Q: What does DFT-r2SCAN give for a neutral Vac_K center in rhombohedral CsKSi2 (R3) (K-rich)?
A: The defect formation energy is 1.3 eV.

Q: What does DFT-PBEsol give for Ra4Nb6O13 (I4/mmm)?
A: The net moment is 0.0 μB per atom.

Q: What does r2SCAN+rVV10 give for tetragonal CsLiPt8Cd2In13 (P4/nmm)?
A: The density is 10.40 g/cm³, the energy above competing phases is 18 meV/atom, the cohesive energy is 4.07 eV/atom and the states at Fermi level is 0.35 per eV per atom.

Task: estimate the DFT-r2SCAN result for orthorhombic HfRh (Cmcm).
Answer: states at Fermi level 0.532 per eV per atom

Task: estimate the DFT-r2SCAN result for monoclinic CaBiO(CO3)F (C2/m).
Answer: calculated band gap 3.5 eV

Q: What does DFT-r2SCAN give for Ta3O7I (Cmcm)?
A: The energy of formation is -2.8 eV per atom.

Q: What does DFT-r2SCAN give for orthorhombic Mg2Pd9Be7 (Cmmm)?
A: The calculated band gap is 0.0 eV.

Task: estimate the r2SCAN+rVV10 result for orthorhombic Si (Pbam).
Answer: volume 21 Å³ per atom
When Si (Fd-3m) is measured, the volume is 20.02 Å³/atom (298 K, diffraction).

Q: What does DFT-r2SCAN give for SnGe3S6 (P21)?
A: The net moment is 0.0 μB per atom.

Q: What does DFT-r2SCAN give for monoclinic Zr5IrTe3 (C2/m)?
A: The density is 7.96 g/cm³, the energy above competing phases is 58 meV/atom, the cohesive energy is 5.60 eV/atom and the states at Fermi level is 0.75 per eV per atom.

Q: What does HSEsol give for orthorhombic OsSeS (Pca21)?
A: The volume is 16 Å³ per atom.

Task: estimate the DFT-r2SCAN result for tetragonal Pd3Cu21Ag2Au10 (P4/mmm).
Answer: shear modulus 46 GPa and Young's modulus 126 GPa

Task: estimate the DFT-r2SCAN result for monoclinic Mn3Ni9Cd8In (Pm).
Answer: mean surface energy of the equilibrium shape 0.83 J/m², share of the equilibrium shape on its main form of face 35 %, flatness of the equilibrium shape 1.06, elongation of the equilibrium shape 1.66, sphericity of the equilibrium shape 0.85 and formation energy of a 5 nm particle 0.123 eV per atom

Q: What does DFT-r2SCAN give for rhombohedral CrSn6Ge6Te13 (R3)?
A: The largest atomic moment is 3.85 μB, the magnetisation is 0.06 T, the size of the spin polarisation at Fermi level is 100 % and the lead of parallel spins over the best other order is 32 meV per magnetic atom.

Q: What does RPBE give for the (0001) surface of hexagonal Sm2Os3Zn (P63/mmc)?
A: The adsorption energy of whole N2 in RPBE is -0.40 eV.

Task: estimate the DFT-r2SCAN result for rhombohedral Tl4MnRu3O14 (R-3m).
Answer: shear modulus 81 GPa and Young's modulus 210 GPa

Q: What does a fit to the RPA's screening (on r2SCAN's bands) give for anorpiment (As2S3) (P-1)?
A: The inverse range of the screening is 1.22 Å⁻¹.

Q: What does DFT-r2SCAN give for orthorhombic Mo2TeI2 (Cmcm)?
A: The electronic permittivity by r2SCAN is 11.62.

Task: estimate the DFT-r2SCAN result for monoclinic RbGaH3 (P21/c).
Answer: volume 19 Å³ per atom

Task: estimate the DFT-r2SCAN result for monoclinic Cu5Mo4O12 (C2/m).
Answer: shear modulus 35 GPa and Young's modulus 95 GPa

Task: estimate the DFT-r2SCAN result for hexagonal MnIr3 (P63/mmc).
Answer: root-mean-square Fermi velocity 2.32 10⁵ m/s, plasma frequency along a 2.74 eV, plasma frequency along b 2.74 eV and plasma frequency along c 3.74 eV

Task: estimate the RPBE result for the (0001) surface of trigonal Ir28Zn28B (P3) (remark: on the B side of (0001), O next to B, H to Ir).
Answer: energy of H2O's fragments side by side in RPBE -1.87 eV

Q: What does r2SCAN+rVV10 give for rhombohedral Ca4Ge2S3 (R-3m)?
A: The energy of formation is -1.8 eV per atom.

Q: What does r2SCAN+rVV10 give for tetragonal Rb2AsI5 (I4mm)?
A: The volume is 45 Å³ per atom.

Task: estimate the DFT-r2SCAN result for triclinic Ni27Bi15S16 (P1).
Answer: shear modulus 22 GPa and Young's modulus 59 GPa

Task: estimate the DFT-r2SCAN result for the (111) surface of cubic MoRe2Al (Fm-3m).
Answer: surface energy 3.1 J/m²

Q: What does r2SCAN+rVV10 give for Bi3Mn2SbSeS7 (P21/m)?
A: The shear modulus is 21 GPa and the Young's modulus is 55 GPa.

Q: What does DFT-r2SCAN give for BiO2 (Pna21)?
A: The hole self-trapping energy is 0.23 eV and the depth of the self-trapped hole's level is 0.57 eV.

Q: What does DFT-r2SCAN give for the (0001) surface of trigonal SrMgPI (P3m1)?
A: The surface energy is 0.4 J/m².

Task: estimate the DFT-r2SCAN result for monoclinic SrSn3Nb8O24 (C2).
Answer: bulk modulus 110 GPa

Q: What does DFT-r2SCAN give for rhombohedral CaTl2Sb2 (R-3m)?
A: The energy of formation is -0.4 eV per atom.

Task: estimate the DFT-r2SCAN result for trigonal Zr30In4BCBi18 (P31m).
Answer: bulk modulus 98 GPa